DFT results

Task: estimate the GGA-PBE result for Ba₄Hf₂ZrPbO₁₂ (#139).
Answer: V/N 15.3 A^3/atom

Task: estimate the HSE06@PBE result for HfSiC₂ (112̄0) (#186) (6.7 Å thick).
Answer: calculated Eg (direct) 1.822 eV

Task: estimate the GGA-PBEsol result for Sr₂BiNbO₆ (#87).
Answer: ΔEf -2.56 eV atom⁻¹

Q: What does PET-OMAD-S (machine-learned potential) give for Ti₂Zn₃Rh₃ (#69)?
A: The Debye temperature (elastic) is 344.4 K.

Task: estimate the GGA-PBE result for lead replacing niobium (Pb_Nb) in TaNb₂C₃ (#164) (1/8 substitution).
Answer: a 3.206 Å, c lattice constant 7.833 Å, mean distance between the dopant and its 6 nearest neighbours 2.363 Å and ΔV_atom/V_atom 3.476 %

Q: What does GGA-PBEsol give for ordered Sn₀.₂₅Ge₀.₇₅S₁.₂₅Se₀.₇₅ (#8)?
A: The density is 4.763 g/cm^3, the mean nearest-neighbour distance is 2.465 Å, the a is 12.16 Å, the unit cell dimension b is 7.121 Å, the c lattice constant is 7.143 Å and the conventional unit-cell parameter β is 124.2 °.

Task: estimate the GGA-PBE result for a neutral O vacancy (next to 1 Mo and 1 Re) in ReMoO6 (P4mm) (32-atom cell).
Answer: electronic density of states near the Fermi level (within about 0.4 eV) 0.220 states/eV per atom

Task: estimate the GGA-PBEsol result for the (110) surface of chalcopyrite CuInSe2 (I-42d) (6.2 Å film).
Answer: ionisation energy 5.21 eV
In experiments on CuInSe2 (I-42d), the ionisation energy is 5.65 eV (single crystal, (011) face, photoelectron spectroscopy).

Q: What does GGA-PBEsol give for NbMo₂ (101̄0) (#164) (13.1 Å thick) (remark: doubtful: the cells may differ in a second way, such as a distortion that only some of them made, so their differences needn't come from the stated change)?
A: The surface formation energy is 2.56 J/m².

Q: What does GGA-PBE give for the (001) surface of rock-salt NbC (Fm-3m) (13.4 Å film)?
A: The electron work function is 3.72 eV.
In experiments on NbC (Fm-3m), the work function is 4.1 eV.

Task: estimate the LDA result for aluminum replacing tin (Al_Sn) in inverse spinel magnesium orthostannate (#74) (1/4 substitution).
Answer: net magnetic moment of the simulation cell (spin only) 1 μ_B and highest spin magnetic moment among all atomic sites 0.225 μ_B

Q: What does GGA-PBEsol give for CoCu (001) (#59) (5.0 Å thick)?
A: The mean nearest-neighbour distance is 2.410 Å, the separation of the film's two opposite outermost atomic planes is 3.705 Å and the smallest interatomic separation is 2.410 Å.